Computed values

Formula & Space group & Case & Theory & Volume [A^3/atom] & expt. \\
\hline
Cu1 Na1 O4 Sc2 & C2/m, #12 & - & GGA-PBE & 12.9 & - \\
In1 N3 Sc2 & Immm, #71 & -2.4% axial strain in the [100] direction & GGA-PBE & 11.8 & - \\
As1 Co2 Ga1 La2 & Imm2, #44 & - & GGA-PBEsol & 20.1 & - \\
MoReS4 & R3m & at 1.5 GPa & optB88-vdW & 17.9 & - \\
Ba2 O6 Pb1 Sn1 & P4/mmm, #123 & - & GGA-PBE & 15.6 & - \\
O2 Zr1 & Pbcn, #60 & - & GGA-PBEsol & 12.2 & O2 Zr1 (P21/c): volume = 11.72 Å³/atom (diffraction) \\
B2 Os2 Th1 & Fddd, #70 & - & r²SCAN & 15.2 & - \\
Mg2 O3 Zn1 & P-3m1, #164 & -0.5% axial strain in the [0001] direction & PET-OMat-S (machine-learned potential) & 9.8 & - \\
Bi1 K2 Nb1 O6 & Pmm2, #25 & - & MACE-MPA-0 (machine-learned potential) & 14.7 & - \\
B1 YSe & - & - & GGA-PBEsol & 23.0 & volume = 23.19 Å³/atom (diffraction) \\
C3 Nb2 Ta3 Ti1 & Cm, #8 & - & r²SCAN & 13.8 & - \\
L21 LuCu2In & - & - & PET-OMAD-S (machine-learned potential) & 16.9 & volume = 17.24 Å³/atom (diffraction) \\